Simulation summary

Task: estimate the GGA-PBEsol result for an atomically thin sheet of tantalum(IV) sulfide (biaxial strain ε$_{∥}$ = -0.75%).
Answer: avg. NN distance r$_{NN}$ 2.454 angstrom, vertical distance between the top and bottom atoms 3.133 angstrom, d$_{min}$(S–first shell) 2.454 angstrom and longest S bond length in the first coordination shell 2.454 angstrom

Task: estimate the GGA-PBEsol result for ordered Mg$_{0.25}$Zn$_{0.75}$O (#156) (uniaxially strained by -3% along [0001], zero transverse strain) (remark: doubtful).
Answer: average ε$_{∞}$ 4.357 and n$_{∞}$ (orientational average) 2.087

As measured, unstrained SiC (P3m1) has a volume of 10.34 Å³/atom (diffraction).
Task: estimate the EDIP (force field) result for 21R-carborundum (#160) (+3.6% equibiaxial strain in (0001)).
Answer: average volume per atom 10.9 Å³ per atom

Q: What does r²SCAN+rVV10 give for NbTaCN (#156)?
A: The DOS within ~0.2 eV of E$_{F}$ is 0.564 states/eV per atom.

As measured, LaLuO3 (perovskite, Pnma) has an optical gap of 5.6 eV.
Task: estimate the HSE result for lanthanum lutetium oxide (#194).
Answer: calculated bandgap 4.77 eV

Task: estimate the PET-OMat-S (machine-learned potential) result for NiPd (P4/nmm) (remark: without LO-TO splitting).
Answer: ω$_{max}$(Γ) 255 cm⁻¹

Q: What does GGA-PBEsol give for CuNa$_{4}$O$_{3}$ (#9)?
A: The net magnetic moment μ is 0.12 μB per atom.

Task: estimate the PET-OMat-S (machine-learned potential) result for In$_{3}$PSb$_{2}$ (#156).
Answer: average volume per atom 33.1 Å³ per atom

Q: What does SevenNet-l3i5 (machine-learned potential) give for NbLuSr$_{2}$O$_{6}$ (#123)?
A: The bulk modulus K is 143 GPa.

Task: estimate the GGA-PBE result for Cd$_{5}$Co$_{2}$Zr$_{4}$ (#10).
Answer: max. atomic spin moment m$_{s}$ 0.000 Bohr magnetons

Q: What does LAK give for PdNi3 (Cmmm) (remark: doubtful: it includes the strain energy of another functional's geometry)?
A: The heat of formation is 0.07 eV atom⁻¹.

Experiment gives unstrained CsGeI3 (R3m) a volume of 42.79 Å³/atom (293 K, diffraction).
Q: What does GGA-PBEsol give for caesium germanium iodide (#160) (-1% equibiaxial strain in (11-20))?
A: The average volume per atom is 40.9 Å³ per atom.

Q: What does GGA-PBEsol give for NiAs-type titanium(II) sulfide?
A: The DOS within ~0.2 eV of E$_{F}$ is 0.569 states/eV per atom and the ⟨v$_{F}$⟩ is 2.795 10⁵ m/s.

Task: estimate the GGA-PBEsol result for Mo$_{2}$TiSi$_{6}$ (#21).
Answer: unit-cell parameter a 4.665 angstrom, b-axis lattice constant 8.034 angstrom, unit-cell edge length c 6.459 angstrom, calculated density 5.601 g/cm³, avg. NN distance r$_{NN}$ 2.517 angstrom and d$_{min}$(Mo–first shell) 2.551 angstrom

Task: estimate the r²SCAN result for Zr$_{2}$LaKSe$_{6}$ (#123) (4.5 GPa).
Answer: calculated bandgap 0.15 eV

Task: estimate the GGA-PBE result for Zr$_{2}$SbSi$_{3}$ (#12).
Answer: heat of formation -0.52 eV atom⁻¹

Q: What does GGA-PBE give for Ga$_{2}$InAgC$_{2}$ (#164) (3 GPa)?
A: The average volume per atom is 16.2 Å³ per atom.

Task: estimate the optB88-vdW result for NbInS$_{4}$ (#187) (+3% axial strain in the [11-20] direction).
Answer: average volume per atom 21.5 Å³ per atom

Q: What does PBE0@PBE give for HfSi$_{2}$N$_{4}$ (#9)?
A: The calculated bandgap is 3.79 eV.

Task: estimate the PW91 result for copper iron diselenide (#166) (C2/m before relaxation).
Answer: DOS within ~0.2 eV of E$_{F}$ 0.797 states/eV per atom, ⟨v$_{F}$⟩ 3.444 10⁵ m/s, spin polarisation of the electronic states near the Fermi level -28.31 % and max. atomic spin moment m$_{s}$ 2.446 Bohr magnetons

Q: What does GFN1-xTB (tight binding) give for ReMo$_{2}$ZrS$_{8}$ (#156) (+2.4% equibiaxial strain in (0001)) (remark: doubtful: it relaxed to a cell whose proportions differ from the given one's by over 8%)?
A: The average volume per atom is 19.2 Å³ per atom.

Task: estimate the PBE+D3(BJ) result for TaMoS2Se2 (P3m1) (at 3 GPa).
Answer: total density of states (TDOS) at E$_{F}$ 0.509 states/eV per atom

Q: What does GGA-PBEsol give for LaPd2P2 (I4/mmm) (+2.4% biaxial strain in the (001) plane)?
A: The average volume per atom is 17.5 Å³ per atom.

Task: estimate the GGA-PBEsol result for CdSn2Se2Te (C2).
Answer: average volume per atom 26.7 Å³ per atom